Calculated properties

We ran LAK on a (100)-oriented Al2BAs3 surface (Imm2) (11.2 Å film) (remark: doubtful: it includes the strain energy of another functional's geometry) and found that its surface energy is 0.8 J/m2. When a neutral Ga vacancy in Fe7Ga (I4/mmm) (32-atom cell) is calculated with DFT-PBEsol, the density of states within about 0.4 eV of the Fermi level is 1.004 states/eV per atom, the spin polarisation near the Fermi level is 6.62 %, the net spin moment of the cell is 61.7 μB and the largest spin moment on one atom is 2.396 μB. We ran SevenNet-0 (machine-learned potential) on ScTaPd6 (P4/mmm) and found that its volume is 16 Å³/atom. When Sr2TaNbO6 (Fm-3m) is calculated with DFT (LDA), the reflectance at 589 nm is 11.32 %, the refractive index at 589 nm is 0.799, the extinction coefficient at 589 nm is 0.606, the refractive index at 193 nm is 2.354 and the extinction coefficient at 193 nm is 1.659. When Mg2Sc3Cu (P4/mmm) is calculated with DFT-PBEsol (remark: without LO-TO splitting), the highest zone-center phonon frequency is 259 cm-1. We ran DFT-PBEsol on In6N3PAs2 (P31m) and found that its elastic constant C33 is 155.7 GPa, its elastic constant C44 is 22.59 GPa, its Poisson's ratio (Hill average) is 0.352, its Vickers hardness (empirical estimate) is 3.962 GPa, its longitudinal speed of sound in a polycrystal is 4.354 km/s and its transverse speed of sound in a polycrystal is 2.082 km/s. When a neutral Ru-on-W antisite defect in WRu5Al4 (P4/mmm) (40-atom cell) is calculated with MS-PBEl, the density of states within about 0.4 eV of the Fermi level is 0.669 states/eV per atom. We ran rVV10 on an As dopant on a Te site in 1T-SiTe2 (1 in 36) and found that its substitution energy is 0.5 eV. When BaCaPt2Ga2 (P-3m1) is calculated with SevenNet-l3i5 (machine-learned potential), the elastic constant C44 is 14.17 GPa, the Poisson's ratio (Hill average) is 0.384, the longitudinal speed of sound in a polycrystal is 3.072 km/s, the transverse speed of sound in a polycrystal is 1.331 km/s and the elastic Debye temperature is 154.5 K. We ran r²SCAN+rVV10 on the (10-10) surface of Sc4Rh2CuZn (R-3m) (6.6 Å film) and found that its density of states within about 0.2 eV of the Fermi level is 0.732 states/eV per atom. We ran DFT (r2SCAN) on a (110)-oriented Pd2P surface (Fm-3m) (10.0 Å film) and found that its mean distance to the nearest neighbour is 2.412 Å, its distance between the film's outermost nuclei is 7.912 Å and its shortest distance between two atoms is 2.372 Å. Measurements on Mn (I-43m) find an ordered moment of 1.7 μB (for Mn). We ran BEEF-vdW on Mn (I-43m) and found that its density of states within about 0.4 eV of the Fermi level is 1.365 states/eV per atom, its spin polarisation near the Fermi level is 2.76 % and its largest spin moment on one atom is 2.195 μB. We ran DFT-PBEsol on a (001)-oriented Ba2In2O5 surface (C2/m) (17.8 Å film) and found that its ionization energy is 4.9 eV. We ran DFT-PBEsol on a Sn dopant on an In site (site 2 of 2) in Ca9In3O2 (P-3m1) (1 in 6) and found that its density of states within about 0.4 eV of the Fermi level is 0.638 states/eV per atom. When MoTlOI4 (C2) is calculated with HISS (remark: not the ground state), the net magnetic moment is 0.1 μB/atom. When Ag4Zn3 (P6/mmm) is calculated with DFT-PBEsol, the bulk modulus is 108 GPa. We ran SevenNet-0 (machine-learned potential) on a neutral Ga-on-Ni antisite defect in MnRhNiGa (F-43m) (32-atom cell, from the pure elements) and found that its formation energy is 0.7 eV. We ran DFT (r2SCAN) on U2CrN3 (Immm) (remark: doubtful) and found that its net magnetic moment is 0.3 μB/atom. We ran DFT-PBEsol on a Te dopant on a Cl site in LiAgCl2 (P-4m2) (1 in 16) and found that its net spin moment of the cell is 1 μB and its largest spin moment on one atom is 0.266 μB. We ran SG4 on a (001)-oriented KICl2 surface (C2/c) (4.3 Å film) and found that its ionization energy is 6.1 eV. We ran DFT-PBEsol on Fr4HfTe4 (I-42m) and found that its elastic constant C13 is 6.87 GPa, its elastic constant C33 is 29.33 GPa, its elastic constant C44 is 2.14 GPa, its Poisson's ratio (Hill average) is 0.346, its longitudinal speed of sound in a polycrystal is 1.794 km/s and its transverse speed of sound in a polycrystal is 0.870 km/s. We ran hybrid DFT (HSE06) on an I dopant on a Se site (site 2 of 2) in Y8GaSe4S3 (R-3m) (25% I) and found that its density of states within about 0.4 eV of the Fermi level is 0.275 states/eV per atom. When ZnSnP2O8 (C2/m) is calculated with DFT-PBEsol, the volume is 12 Å³/atom. We ran DFT-PBEsol on a (100)-oriented TbNiSb2 surface (P4/nmm) (4.3 Å film) and found that its net magnetic moment is 1.5 μB/atom.